Computed values

crystal; symmetry; system; lab value; theory; remark; result
cesium tin(IV) bromide (Cs2SnBr6); Fm-3m, #225; on the lattice of Cs2SnI6; -; GGA-PBEsol; -; "longitudinal acoustic velocity (polycrystalline average) 0.951 km/s; polycrystalline transverse sound velocity 0.519 km/s; θ_D from elastic constants 49.27 K"
RuFeNiAl; F-43m, #216; -; -; MACE-MPA-0 (machine-learned potential); -; "longitudinal acoustic velocity (polycrystalline average) 6.101 km/s; polycrystalline transverse sound velocity 3.023 km/s; θ_D from elastic constants 431.6 K"
WZn3; Pm-3m, #221; -; -; SevenNet-0 (machine-learned potential); -; "longitudinal acoustic velocity (polycrystalline average) 4.165 km/s; polycrystalline transverse sound velocity 1.812 km/s; θ_D from elastic constants 250.0 K"
elemental silver (Ag); -; -; longitudinal speed of sound = 3.63 km/s (ultrasonic), transverse speed of sound = 1.61 km/s (polycrystal, 295 K), Debye temperature = 215 K (fcc, 298 K); GFN1-xTB (tight binding); -; "longitudinal acoustic velocity (polycrystalline average) 3.890 km/s; polycrystalline transverse sound velocity 1.568 km/s; θ_D from elastic constants 198.4 K"
copper (Cu); -; -; longitudinal speed of sound = 4.6 km/s (commercially pure copper M2), transverse speed of sound = 2.325 km/s (polycrystal, 295 K), Debye temperature = 343 K (compiled low-temperature limit); ADP (force field); -; "longitudinal acoustic velocity (polycrystalline average) 4.773 km/s; polycrystalline transverse sound velocity 2.315 km/s; θ_D from elastic constants 340.1 K"
half-Heusler lithium zinc nitride; -; -; -; CHGNet 0.3.0 (machine-learned potential); -; "longitudinal acoustic velocity (polycrystalline average) 6.006 km/s; polycrystalline transverse sound velocity 2.723 km/s; θ_D from elastic constants 424.9 K"
MgCr2Te4; Fd-3m, #227; at 5 GPa; -; CHGNet 0.3.0 (machine-learned potential); -; "longitudinal acoustic velocity (polycrystalline average) 4.482 km/s; polycrystalline transverse sound velocity 0.713 km/s; θ_D from elastic constants 81.99 K"
cubic CsMnF3; Pm-3m; on the lattice of CsCdF3; -; GGA-PBEsol; doubtful; longitudinal acoustic velocity (polycrystalline average) 3.936 km/s